Simulation summary

According to PBE, hexagonal Tl₂VCS (P-6m2) has an a of 3.532 Å, a unit-cell parameter c of 9.478 Å, a volumetric mass density of 8.168 g/cc and a mean nearest-neighbour distance of 2.499 Å. According to PBEsol, hexagonal Sc₄AgPb (P-6m2) has a volumetric mass density of 6.267 g/cc, a mean nearest-neighbour distance of 2.916 Å, an a of 4.947 Å, a unit-cell parameter c of 6.188 Å and a ⟨d⟩ from the Ag site to its 11 NNs of 3.105 Å. At the r2SCAN level, monoclinic Sc₂AlGa₃N₆ (P2/m) shows an average electron effective mass of 0.26 m0. At the PBE level, tetragonal molybdenum (I4/mmm) shows an average volume per atom of 16 Å3/atom. In experiments on Mo (Im-3m), the volume is 15.57 Å³/atom (diffraction). At the PBEsol level, orthorhombic lithium metasilicate (Cmc2₁) (-3.6% biaxial strain in the (001) plane, other dimensions held) shows a hole eff. mass (directional harmonic avg.) of 2.549 m0 and an average of the two in-plane principal stresses (tension taken as positive) of -8.294 GPa. According to SevenNet-l3i5 (machine-learned potential), orthorhombic Ga₃AlSb₄ (Fmm2) has an average volume per atom of 30 Å3/atom. At the GW (G₀W₀@PBE) level, trigonal Ge₂As₂Te₅ (P-3m1) (+3% uniaxial strain along [11-20]) (remark: doubtful: the k-points may have missed a band edge, or a crossing of bands) shows a calculated Eg of 0.3 eV. At the HSE06@PBE level, monoclinic Ba₂LaNbO₆ (C2/m) (+2% biaxial strain in the (001) plane) shows a calculated minimum direct band gap of 5.107 eV. At the GFN1-xTB (tight binding) level, hexagonal germanium carbide (P6₃/mmc) (at 1 GPa) shows a softest optical mode frequency at q = 0 (negative if unstable) of 25.38 cm^-1. According to HSE06@PBE, hexagonal Ga₂SeS (P-6m2) has a calculated Eg of 1.8 eV. At the AM05 level, hexagonal tantalum nitride (P6₃/mmc) (on the lattice of MoN) shows a D(E) averaged from about 0.2 eV below to about 0.2 eV above EF of 0.201 states/eV per atom. According to LDA, Hg5S3Te2 (I4/mmm) has an average volume per atom of 23 Å3/atom. According to PBE+D3(BJ), zinc blende copper(I) bromide (+2% uniaxial strain along [111], other dimensions held) has a strain energy Es of 1.840 meV/atom and a uniaxial stress (tension positive) of 1.252 GPa. According to PBE, a sheet of HfSe2 has a VBM depth below vacuum of 5.6 eV. According to PBE, ScIn7N8 (C2/m) (-1% uniaxial strain along [001]) has an average volume per atom of 13 Å3/atom. At the PET-OMAD-S (machine-learned potential) level, hexagonal MgCr₆Al₂GaAs₃ (P-6m2) (-1% biaxial strain in the (0001) plane) shows an average volume per atom of 13 Å3/atom. According to PET-OMat-S (machine-learned potential), TaNb2C3 (Amm2) has a softest optical mode frequency at q = 0 (negative if unstable) of 72.21 cm^-1. According to PBEsol, tetragonal Pb₃SnTi₂O₉ (P4/mmm) has an a of 3.980 Å, a unit-cell parameter c of 11.88 Å, a volumetric mass density of 8.651 g/cc and a mean nearest-neighbour distance of 2.123 Å. According to PBE, trigonal Cs₃SbAsI₉ (P3m1) has an average electron effective mass of 0.30 m0. At the GW (G₀W₀@PBE) level, cubic perovskite lanthanum aluminate (+1.5% uniaxial strain along [111]) shows a calculated minimum direct band gap of 4.899 eV. In the lab, unstrained LaAlO3 (perovskite, R-3c) shows a band gap of 5.6 eV. According to vdW-DF-cx, tetragonal Sr₂CaHf₂O₇ (I4mm) has a hole eff. mass (directional harmonic avg.) of 1.367 m0. According to PET-MAD-S 1.6 (machine-learned potential), Cd2Zn2Se3Te (Pmm2) (remark: without LO-TO splitting) has an ω_max(Γ) of 206 cm^-1. At the LDA level, trigonal PtAs₂O₆ (P-31m) shows a D(E) averaged from about 0.2 eV below to about 0.2 eV above EF of 0.366 states/eV per atom. According to r2SCAN, monoclinic LaBi₃O₈ (Cm) (+4.5% biaxial strain in the (100) plane) has a maximum distance from La to its first-shell neighbors of 2.766 Å and an out-of-plane strain ε⊥ for the (100) orientation of -2.820 %.